compound	symmetry	system	theory	remark	result	measured
Zr2Ga	I4/mcm, No. 140	-	PBEsol	-	atomic volume 20 Å3/atom	volume = 20.39 Å³/atom (diffraction)
A15 vanadium-gallium	-	-3% equibiaxial strain in (001)	PBEsol+DMFT	-	long-time d-shell moment in the paramagnet (maximum over sites) 0.397 μB; largest instantaneous d-shell magnetic moment 1.916 μB; quasi-particle mass in units of the bare band mass 1.348	-
PbSiTeO6	P312, No. 149	-	MGGAC	-	hole effective mass (harmonic mean over directions) 0.650 mₑ	-
ZrTa2Mo6	P-31m, No. 162	-	PET-OMat-S (machine-learned potential)	without LO-TO splitting	highest Γ-point phonon frequency 215 cm^-1	-
AlZr3	Pmm2, No. 25	-	MS1	-	near-Fermi-level density of states (DOS, window half-width ≈ 0.2 eV) 0.980 states/eV per atom; mean Fermi velocity ⟨v_F⟩ 2.429 10⁵ m/s	-
β-beryllium oxide	-	ε_[001] = +1%, uniaxial	r2SCAN	-	E(ε) − E(0) 0.854 meV per atom; uniaxial normal stress (compression negative) 4.180 GPa	-
K2TlVSe4	I-42m	-	PBEsol	without LO-TO splitting	highest Γ-point phonon frequency 373 cm^-1	-
SrCaBi2O6	R3, No. 146	-1.5% equibiaxial strain in (10-10)	PBEsol	-	static relative permittivity 21	-
ZrNbV4	F-43m, No. 216	ε_[111] = +1%, uniaxial	PET-OMAD-S (machine-learned potential)	-	E(ε) − E(0) 0.121 meV per atom; uniaxial normal stress (compression negative) 0.347 GPa	-
ordered Hf0.5Zr0.5Mn2	F-43m, No. 216	-	r2SCAN	doubtful	atomic volume 14 Å3/atom	-
In2Se (indium(I) selenide)	P-3m1, No. 164	-1% equibiaxial strain in (11-20)	MACE-MPA-0 (machine-learned potential)	-	lowest Γ-point phonon frequency excluding acoustic modes (imaginary reported as negative) 63.93 cm^-1	-
BaRu2SiP	I4mm, No. 107	-	PET-OMat-S (machine-learned potential)	-	polycrystalline shear modulus in the Voigt-Reuss-Hill approximation 48.50 GPa; Hill Young's modulus E_H 119.6 GPa; stiffness matrix element C11 186.7 GPa; stiffness matrix element C12 78.27 GPa; stiffness matrix element C13 39.02 GPa; stiffness matrix element C33 74.47 GPa	-
ZrTiTe4	P2/m	-1% uniaxial strain along [001]	PBEsol+DMFT	-	long-time d-shell moment in the paramagnet (maximum over sites) 0.113 μB; largest instantaneous d-shell magnetic moment 1.537 μB; quasi-particle mass in units of the bare band mass 1.095	-
LaSc2NSe2	P-3m1, No. 164	-	WC	-	formation energy from the elements -1.7 eV/atom	-
ZrTaP	P-62m, No. 189	-	PBEsol	-	compression modulus 195 GPa	-
ilmenite-type zinc metatitanate	R-3, No. 148	-	r2SCAN	-	lowest Γ-point phonon frequency excluding acoustic modes (imaginary reported as negative) 138.1 cm^-1; Tr(κ_L)/3 at 300 K 6.484 W/mK; κ_L perpendicular to c at 300 K 6.845 W/mK; lattice contribution to the c-axis thermal conductivity at 300 K 5.761 W/mK; average lattice thermal conductivity of the isotopically pure crystal at 300 K 6.542 W/mK	-